Calculated properties

1. tetragonal CaHfPt2Sn [I-4m2, no. 119]: rev-vdW-DF2 calculated band gap 0.00 eV
2. SnGe5 [P3m1], at 6 GPa: r²SCAN (remark: without LO-TO splitting) highest phonon wavenumber at q = 0 (without LO–TO splitting) 306 cm⁻¹
3. hexagonal TaAu3 [P-6m2, no. 187]: MACE-MPA-0 (machine-learned potential) volume per atom 18.0 Å³ per atom
4. hexagonal YScCSe [P63mc, no. 186]: GGA-PBEsol lowest zone-centre optic mode frequency (negative when imaginary) 83.42 cm⁻¹
5. trigonal YAgSeS [P3m1, no. 156]: MS-B86bl volume per atom 25.1 Å³ per atom
6. rhombohedral K3InCl6 [R-3, no. 148]: GGA-PBEsol ε(0) 6.1
7. rhombohedral Y2SbTe [R3m, no. 160]: r²SCAN in-plane ρ0 × λ (⊥ c) 18.02 10⁻¹⁶ Ω m², ρ0λ along c 55.77 10⁻¹⁶ Ω m²
8. Ag2Al [P21/m]: PET-OMAD-S (machine-learned potential) lowest zone-centre optic mode frequency (negative when imaginary) 74.59 cm⁻¹
9. rhombohedral CsKLuInCl6 [R3, no. 146]: HSE calculated direct band gap 4.409 eV
10. hexagonal YAuSi [P63mc, no. 186]: MACE-MPA-0 (machine-learned potential) volume per atom 20.6 Å³ per atom; vs experimental value: volume = 20.03 Å³/atom (diffraction)
11. MgZnSeS [Cc]: PET-OMat-S (machine-learned potential) mixing energy relative to MgZnSe2 and MgZnS2 in the I-42d structure 4.687 meV/atom
12. TiGe [P-6m2]: r2SCAN+rVV10 total magnetic moment per atom 0.50 Bohr magnetons per atom
13. monoclinic Cd2SnTe2Se2 [P2, no. 3], pressure: 6 GPa: B1WC calculated direct band gap 0.921 eV
14. 1T-tin diselenide: r2SCAN+rVV10 volume per atom 26.4 Å³ per atom; vs experimental value: volume = 25.64 Å³/atom (diffraction)
15. rhombohedral CuSiBiS [R3m, no. 160]: PET-OMAD-S (machine-learned potential) modulus of rigidity (Hill average) 22.37 GPa, E_VRH 59.17 GPa, stiffness matrix element C11 102.6 GPa, stiffness matrix element C12 41.68 GPa, stiffness matrix element C13 27.54 GPa, stiffness matrix element C33 102.8 GPa
16. tetragonal CaPbF4 [P4/mmm, no. 123]: r²SCAN modulus of rigidity (Hill average) 32.87 GPa, E_VRH 87.10 GPa, highest Γ-point phonon frequency of the simulation cell 371.6 cm⁻¹, mixing energy relative to CaF2 and PbF2 in the Fm-3m structure 19.63 meV/atom, Poisson's ratio (Voigt–Reuss–Hill average) 0.325, polycrystalline longitudinal elastic wave velocity vl 4.664 km s⁻¹
17. orthorhombic Cd2HgSSe2 [Cmc21, no. 36]: GGA-PBEsol modulus of rigidity (Hill average) 15.25 GPa, E_VRH 41.82 GPa, Poisson's ratio (Voigt–Reuss–Hill average) 0.372, polycrystalline longitudinal elastic wave velocity vl 3.450 km s⁻¹, vt (polycrystal) 1.559 km s⁻¹
18. Lu3InS6 [R3]: r²SCAN ε(0) 16.5
19. NaLi2Nb3O6 [Cm]: HSE calculated band gap 2.45 eV
20. tetragonal TiInSb [P4/nmm, no. 129]: GGA-PBEsol calculated band gap 0.00 eV
21. PbCd3S4 [I-42m]: MS1 formation enthalpy -0.53 eV/atom
22. tetragonal NbMoN [P4/nmm, no. 129]: r²SCAN lattice constant a 3.091 Å, cell parameter along the c axis 7.797 Å, crystallographic density Dx 9.045 g cm⁻³, mean NN distance 2.169 Å; vs experimental value: a = 3.095, c = 7.799 Å
23. Pb2CdSnTe4 [R3m], +2% uniaxial strain along [0001]: r²SCAN (remark: without LO-TO splitting) highest phonon wavenumber at q = 0 (without LO–TO splitting) 130 cm⁻¹
24. hexagonal titanium nitride [P63/mmc, no. 194]: GGA-PBEsol B0 241 GPa; vs experimental value: TiN (Fm-3m): bulk modulus = 270 GPa (polycrystal, 298 K)
25. hexagonal Pd2Ge, under +5.4% shear between [0001] and [11-20]: GGA-PBEsol calculated band gap 0.00 eV
26. orthorhombic Ti2Mo2C3N [Cmmm, no. 65]: BEEF-vdW N(E) within ~0.2 eV of EF 0.370 states/eV per atom
27. trigonal ordered Cs0.5K0.5CdP [P-3m1, no. 164]: GGA-PBEsol (remark: without LO-TO splitting) highest phonon wavenumber at q = 0 (without LO–TO splitting) 275 cm⁻¹
28. tetragonal Ti3W2Al [P4/mmm, no. 123]: BEEF-vdW calculated band gap 0.00 eV
29. rhombohedral B4N2PAs [R3m, no. 160]: PET-MAD-S 1.6 (machine-learned potential) stiffness matrix element C44 160.6 GPa, Poisson's ratio (Voigt–Reuss–Hill average) 0.247, hardness (Vickers, empirical estimate) 19.38 GPa, polycrystalline longitudinal elastic wave velocity vl 9.774 km s⁻¹, vt (polycrystal) 5.666 km s⁻¹, Debye characteristic temperature from elastic data 893.5 K
30. hexagonal ordered Zr2In0.5Al0.5 [P-6m2, no. 187]: HSE lowest zone-centre optic mode frequency (negative when imaginary) 86.22 cm⁻¹
31. cubic Ca4Pd [Pm-3m, no. 221]: r²SCAN lowest zone-centre optic mode frequency (negative when imaginary) 59.27 cm⁻¹
32. Al3InS6 [Cm], +3% biaxial strain in the (001) plane: SCAN+rVV10 elastic strain energy 10.52 meV/atom, average in-plane stress (tensile positive) 2.249 GPa